Simulation summary

Q: What does r2SCAN give for TbAcNi2Si4 in Amm2?
A: The volume per atom is 17.8 Å³ per atom.

Q: What does r2SCAN give for TcNi$_{3}$Ge$_{4}$ in Pm?
A: The volume per atom is 13.9 Å³ per atom.

Q: What does r2SCAN give for LiAgO$_{2}$ in P4/mbm?
A: The volume per atom is 11.4 Å³ per atom.

Task: estimate the r2SCAN+rVV10 result for TlPb$_{2}$Cl$_{2}$F$_{5}$ in C2/m.
Answer: volume per atom 17.9 Å³ per atom

Task: estimate the r2SCAN+rVV10 result for Na$_{3}$LuI$_{6}$ in C2.
Answer: volume per atom 36.9 Å³ per atom

Q: What does r2SCAN+rVV10 give for δ-NiIn in Pm-3m?
A: The volume per atom is 14.9 Å³ per atom.

Task: estimate the r2SCAN result for Rb7Al3O8 in I-4m2.
Answer: volume per atom 21.2 Å³ per atom

Task: estimate the r2SCAN result for NaAlSiO$_{4}$ in Pnma.
Answer: volume per atom 8.8 Å³ per atom
Experimentally, NaAlSiO4 (P32) has a volume of 13.44 Å³/atom (300 K, diffraction).

Q: What does r2SCAN+rVV10 give for Lu$_{2}$Te$_{3}$ in Fddd?
A: The volume per atom is 32.5 Å³ per atom.

Task: estimate the PBE result for HgInAsSe in R3m.
Answer: volume per atom 30.1 Å³ per atom

Q: What does r2SCAN+rVV10 give for Mg$_{2}$InNbO$_{6}$ in R3?
A: The volume per atom is 11.1 Å³ per atom.

Q: What does r2SCAN give for BaZn2S3 in Cmcm?
A: The volume per atom is 23.8 Å³ per atom.

Task: estimate the r2SCAN result for AgSbO$_{3}$ in Fd$\bar{3}$m.
Answer: volume per atom 13.6 Å³ per atom
Measurements on it find a volume of 13.44 Å³/atom (298 K, diffraction).

Task: estimate the r2SCAN result for Ni2TbSi2 in I4/mmm, tetragonal.
Answer: volume per atom 14.8 Å³ per atom
In experiments on it, the volume is 14.95 Å³/atom (diffraction).

Task: estimate the PBE result for T1-Mo$_{5}$Si$_{3}$.
Answer: volume per atom 14.4 Å³ per atom
When Mo5Si3 (I4/mcm) is measured, the volume is 14.17 Å³/atom (diffraction).

Task: estimate the r2SCAN result for Co2Si-type Ni$_{2}$Ge.
Answer: volume per atom 11.6 Å³ per atom

Q: What does r2SCAN give for NaTl$_{2}$YF$_{6}$ in Fm$\bar{3}$m?
A: The volume per atom is 17.1 Å³ per atom.

Q: What does PBE give for LaTiNb$_{3}$ in P4/nmm (spin-paired calculation)?
A: The volume per atom is 21.2 Å³ per atom.

Q: What does r2SCAN give for HeV$_{10}$Si$_{4}$ in I422 (spin-paired calculation)?
A: The volume per atom is 13.4 Å³ per atom.

Task: estimate the r2SCAN result for Ca$_{3}$Sb$_{4}$O$_{13}$ in R3m.
Answer: volume per atom 13.8 Å³ per atom

Q: What does r2SCAN give for KSiBO$_{4}$ in P312?
A: The volume per atom is 11.7 Å³ per atom.

Task: estimate the r2SCAN+D4 result for NbO2I in P21/m.
Answer: volume per atom 19.6 Å³ per atom

Q: What does r2SCAN give for NdRhCuGe$_{2}$ in Cmme?
A: The volume per atom is 17.8 Å³ per atom.

Task: estimate the r2SCAN result for NpO$_{3}$ in Pnma.
Answer: volume per atom 17.3 Å³ per atom

Q: What does r2SCAN give for Na3MgH5 in P4/mbm?
A: The volume per atom is 12.7 Å³ per atom.

Task: estimate the r2SCAN+rVV10 result for SnP$_{2}$O$_{6}$ in C2.
Answer: volume per atom 13.6 Å³ per atom

Task: estimate the r2SCAN result for Mo3Si6H in C2 (no spin).
Answer: volume per atom 12.4 Å³ per atom

Q: What does r2SCAN+rVV10 give for Pt$_{3}$In$_{3}$Ga$_{4}$ in Im$\bar{3}$m (spin-paired calculation)?
A: The volume per atom is 18.6 Å³ per atom.

Q: What does r2SCAN give for LuMg$_{3}$ in I$\bar{4}$3m?
A: The volume per atom is 24.4 Å³ per atom.

Task: estimate the r2SCAN+rVV10 result for GaGe$_{14}$VO$_{32}$ in Cmmm.
Answer: volume per atom 9.3 Å³ per atom

Q: What does r2SCAN+rVV10 give for Y$_{4}$Ni$_{4}$I in P$\bar{3}$m1?
A: The volume per atom is 22.8 Å³ per atom.

Task: estimate the r2SCAN+rVV10 result for Tl$_{2}$Si$_{2}$O$_{5}$ in P321.
Answer: volume per atom 17.6 Å³ per atom